When orthorhombic Ta2CuPtAl4 in Cmmm, orthorhombic is calculated with PET-OMat-S (machine-learned potential), the TaCuAl2–TaPtAl2 mixing energy (I4/mmm endmembers as reference) is 7.373 meV per atom.
When TaVRu2 in P4/mmm is calculated with WC, the density of electronic states g(E) within roughly 0.2 eV on either side of the Fermi level is 0.964 states/eV per atom and the mean Fermi velocity ⟨v_F⟩ is 3.470 10⁵ m/s.
We ran GGA-PBE on orthorhombic NbTiO4 in Cmmm, orthorhombic and found that its density of electronic states g(E) within roughly 0.2 eV on either side of the Fermi level is 0.599 states/eV per atom.
When a slab model of the (001) surface of Au2Al (~9 Å thick) is calculated with r2SCAN+SOC, the density of electronic states g(E) within roughly 0.2 eV on either side of the Fermi level is 0.328 states/eV per atom.
We ran HSE06@PBE on rhombohedral BiSbSe2Te in R3m, rhombohedral and found that its theoretical electronic band gap is 0.7 eV. In the lab, BiSbSe2Te (tetradymite solid solution, R-3m) shows a band gap of 0.3 eV (77 K, scanning tunneling spectroscopy).
We ran GGA-PBEsol on the (100) surface plane of monoclinic MgCu2SnSe4 in C2/m, monoclinic (t_film = 6.3 Å) (remark: doubtful: it includes the strain energy of another functional's geometry) and found that its surface energy per unit area is 0.4 J m-2.
We ran PET-OMat-S (machine-learned potential) on neutral arsenic on the gallium site (site 2 of 3) in triclinic ordered Ga0.75Al0.25As in P1, triclinic (biaxially strained by +1% in the (001) plane ({311} in cubic notation), cell of 32 atoms, elemental reference states) and found that its formation energy is 1.9 eV.
We ran GGA-PBE on a substitutional lanthanum impurity at the strontium site (12-fold site) in Ruddlesden–Popper Sr3Ti2O7 (1 out of 6) and found that its a is 3.943 angstrom, its c-axis length is 20.44 angstrom, its average distance from the dopant site to its 12 nearest neighbors is 2.756 angstrom and its relative change in volume per atom is 0.243 %.
When the (10-10) surface of wurtzite MgTe in P63mc (4.0 Å film) is calculated with GGA-PBE, the surface energy per unit area is 0.3 J m-2.
We ran rigid-ion Morse (force field) on tetragonal BaSrZr2O6 in I-42m, tetragonal and found that its volume is 15 Å^3/atom.
We ran GGA-PBE on the (11-20) surface plane of rhombohedral B2NP in R3m, rhombohedral (t_film = 10.2 Å) and found that its surface energy per unit area is 0.4 J m-2.
We ran GGA-PBEsol on a 2D form of NbWTe3Se and found that its vacuum work function is 5.0 eV.
We ran revPBE on a substitutional nickel impurity at the beryllium site (4-fold site) in orthorhombic CaBe2Ge2 in Cmme, orthorhombic (1 out of 12) and found that its density of electronic states g(E) within roughly 0.4 eV on either side of the Fermi level is 0.231 states/eV per atom.
When orthorhombic Ru3Al in Immm, orthorhombic is calculated with SevenNet-l3i5 (machine-learned potential) (remark: doubtful: it relaxed to a cell whose proportions differ from the given one's by over 8%), the ΔE_f is -0.2 eV per atom.
When the (001) surface of Ni3Al4 in C2/m (4.5 Å film) is calculated with GGA-PBEsol, the average nearest-neighbor distance is 2.376 angstrom, the separation of the film's two opposite outermost atomic planes is 2.860 angstrom and the separation of the closest pair of atoms is 2.367 angstrom.
We ran GGA-PBEsol on the neutral gallium vacancy in orthorhombic strontium selenogallate in Cccm, orthorhombic (28-atom supercell, elemental reference states) and found that its formation energy is 3.7 eV.
We ran GGA-PBEsol on a substitutional aluminum impurity at the boron site in cubic lanthanum hexaboride in Pm-3m, cubic (1 out of 24) and found that its density of electronic states g(E) within roughly 0.4 eV on either side of the Fermi level is 0.133 states/eV per atom.
We ran LDA on the (11-20) surface plane of hexagonal VBC in P-6m2, hexagonal (t_film = 5.5 Å) and found that its density of electronic states g(E) within roughly 0.2 eV on either side of the Fermi level is 0.572 states/eV per atom.
We ran EAM (force field) on the (11-20) surface plane of rhombohedral PdAu in R-3m, rhombohedral (t_film = 5.6 Å) and found that its surface energy per unit area is 1.4 J m-2.
We ran HSE on HfTi3O8 in Immm and found that its theoretical largest gap near E_F is 3.467 eV and its theoretical energy gap between occupied and unoccupied states is 3.467 eV.
We ran GGA-PBEsol on MgCdF4 in P4/mmm (remark: doubtful: the cell and its end members may not have kept one structure) and found that its CdF2–MgF2 mixing energy (Fm-3m endmembers as reference) is 33.04 meV per atom.
We ran GGA-PBEsol on a neutral native yttrium interstitial in monoclinic LaYNb2O8 in C2, monoclinic (24-atom supercell) and found that its theoretical largest gap near E_F is 2.437 eV and its theoretical energy gap between occupied and unoccupied states is 0.000 eV.
We ran GGA-PBE on monoclinic ordered GaAs0.6Sb0.4 in Cm, monoclinic and found that its ΔE_f is -0.3 eV per atom.
We ran GGA-PBEsol on monoclinic In2Al2GaAs4Sb in Cm, monoclinic and found that its m_e* is 0.03 m_0.
We ran GGA-PBE on the (11-20) surface plane of rhombohedral ordered Mg0.5Zn0.5O in R-3m, rhombohedral (t_film = 7.6 Å) and found that its theoretical electronic band gap is 0.8 eV. As measured, Mg0.5Zn0.5O (alloy, P63mc) has a band gap of 4.5 eV (film).
We ran optB88-vdW on orthorhombic WVS4 in Pmmn, orthorhombic and found that its ΔE_f is -1.1 eV per atom.
When a substitutional cobalt impurity at the palladium site (site 1 of 2) in orthorhombic Pd3Ni4Ge4Si in Fmm2, orthorhombic (1 out of 6) is calculated with r²SCAN (remark: doubtful: the average over energy may be far from the value at the Fermi level itself, and can even change the other way), the density of electronic states g(E) within roughly 0.4 eV on either side of the Fermi level is 0.463 states/eV per atom.
We ran GGA-PBEsol on the neutral carbon vacancy (site 2 of 2) in trigonal CSi3 in P3m1, trigonal ((0001)-oriented, in-plane biaxial strain of -0.5%, supercell size 32 atoms) and found that its maximum displacement of a host atom from its unrelaxed position is 1.351 angstrom.
When monoclinic Mg3CdZn2O6 in Pm, monoclinic is calculated with GGA-PBE, the a is 5.765 angstrom, the lattice parameter b is 3.317 angstrom and the c-axis length is 8.146 angstrom.
When the (100) surface of Al2SeS in Pmn21 (9.4 Å film) is calculated with LDA, the electron affinity (EA) is 4.4 eV.
When rhombohedral ordered Hg0.8Zn0.2S in R3m, rhombohedral is calculated with MACE-MPA-0 (machine-learned potential), the volume is 26 Å^3/atom.
We ran r2SCAN+rVV10 on neutral antimony on the germanium site in rhombohedral GST124 in R3m, rhombohedral (28-atom supercell) and found that its average outward displacement of the defect's nearest neighbors is 0.089 angstrom and its maximum displacement of a host atom from its unrelaxed position is 0.153 angstrom.